DFT results

tetragonal Y11N13 [P4/mmm, No. 123] was studied in r²SCAN, where its mass per unit volume equals 5.25 g/cm^3 and its energy of cohesion equals 6.23 eV/atom. Within GGA-PBEsol, rhombohedral Sc2ZrTi2N5 [R-3m, No. 166] is found to have a mass per unit volume of 5.50 g/cm^3, a ΔE vs. competing phases of 30 meV atom⁻¹ and a density of states at the Fermi energy of 0.28 per eV per atom. trigonal CaTiTeO6(2-1-12) surface [P312, No. 149] was studied in r²SCAN, where its surface energy equals 0.99 J/m2. SrSnF6 [P42/m] was studied in rev-vdW-DF2, where its mass per unit volume equals 4.48 g/cm^3 and its ΔE vs. competing phases equals -57 meV atom⁻¹. trigonal Tl2Ge3S4 [P-3m1, No. 164] was studied in r²SCAN+rVV10, where its atomic volume equals 22.6 A^3/atom. rhombohedral LaBi5Se4S4 [R-3m, No. 166] was studied in r²SCAN+rVV10 (remark: the magnetic order is undecided), where its net spin moment equals 0.01 μB per atom. Within r²SCAN, the (10-1) surface of wollastonite (CaSiO3) [P-1] is found to have a surface energy of 0.89 J/m2. Within r²SCAN, monoclinic Hf2TiO6 [P21/c, No. 14] is found to have an atomic volume of 11.0 A^3/atom. Within r²SCAN, Ti2TaRe2Au2 [I4/mmm] is found to have a compression modulus of 221 GPa. stibiotantalite (TaSbO4) was studied in r²SCAN, where its theoretical band-gap energy equals 3.41 eV. In the lab, it shows a band gap of 3.7 eV (powder, diffuse reflectance). triclinic Ca12Ti11H2O33 [P1, No. 1] (gap: HSE06, wavelength: 589, thickness: 500) was studied in an independent-particle absorption spectrum (r²SCAN+U, shifted to HSE06's gap), where its theoretical absorption onset relative to the band gap equals 0.65 eV, its refractive index at 589 nm equals 2.24 and its birefringence at 589 nm equals 0.024. monoclinic Sb2SiO5 [C2/c, No. 15] was studied in r²SCAN, where its mass per unit volume equals 5.21 g/cm^3, its ΔE vs. competing phases equals 38 meV atom⁻¹ and its energy of cohesion equals 4.97 eV/atom. RbScF4 [Ima2] was studied in r²SCAN, where its net spin moment equals 0.00 μB per atom. Within r²SCAN, trigonal Mg10Al6B [P-3m1, No. 164] is found to have an atomic volume of 19.0 A^3/atom. tetragonal Co3Ru3In2Al4(001) surface [P4/mmm, No. 123] was studied in RPBE, where its H adsorption energy (RPBE) equals -0.44 eV. Within r²SCAN, YCuSb [P63/mmc] (elements: metals) (remark: another defect is cheaper) is found to have a formation energy E_f of the most favorable swap defect between two different elements of 3.24 eV. Within r²SCAN, cubic Rb2NaYH6 [Fm-3m, No. 225] is found to have a compression modulus of 20 GPa. Within r²SCAN+rVV10, hexagonal Ba2Pt3Ge3 [P63/mcm, No. 193] is found to have a mass per unit volume of 8.39 g/cm^3, a ΔE vs. competing phases of 326 meV atom⁻¹ and an energy of cohesion of 4.95 eV/atom. Within r²SCAN, cubic Cs2B12H12 [Fm-3, No. 202] is found to have a compression modulus of 11 GPa. rhombohedral CsTiTe2(10-14) surface [R-3m, No. 166] was studied in r²SCAN+rVV10, where its vacuum work function equals 2.81 eV. orthorhombic BeGeN2 [Pbam, No. 55] was studied in HSE06 with spin-orbit coupling where it matters, at 300 K, where its conduction-band DOS effective mass from HSE06 equals 0.31 m₀. Within r²SCAN, cubic Ni6PtO8 [Fm-3m, No. 225] is found to have a net spin moment of 0.00 μB per atom. orthorhombic Nb2O5(100) surface [Pmmn, No. 59] was studied in r²SCAN, where its surface energy equals 0.80 J/m2. GeSi7 [Pmma] was studied in r²SCAN, where its net spin moment equals 0.00 μB per atom. Within r²SCAN, monoclinic Ba11SrLu23AgO48 [Pm, No. 6] is found to have a net spin moment of 0.00 μB per atom. orthorhombic BaIn2Te2Se2 [Pnma, No. 62] was studied in r²SCAN+rVV10, where its atomic volume equals 29.9 A^3/atom. Ca3ZnO4 [P-1] was studied in r²SCAN, where its net spin moment equals 0.00 μB per atom. Within r²SCAN, hexagonal La5Ni2Si3 [P63/m, No. 176] is found to have a Wulff-shape surface energy Σγ_hkl A_hkl/ΣA_hkl of 0.89 J/m2, a largest {hkl} Wulff area fraction of 48 %, an equilibrium morphology flatness of 1, a crystal elongation from the Wulff construction of 1.31, an equilibrium morphology sphericity of 0.94 and an energy of formation of a 5 nm nanocrystal of -0.476 eV/atom. Within r²SCAN, rhombohedral SrTh2(CN2)2N2 [R-3m, No. 166] is found to have a net spin moment of 0.00 μB per atom. trigonal Mo5Ga [P-3m1, No. 164] was studied in r²SCAN, where its net spin moment equals 0.00 μB per atom. triclinic Al2Ge2O7 [P-1, No. 2] was studied in r²SCAN, where its net spin moment equals 0.00 μB per atom. NaCl-type LaO was studied in r²SCAN, where its atomic volume equals 17.1 A^3/atom.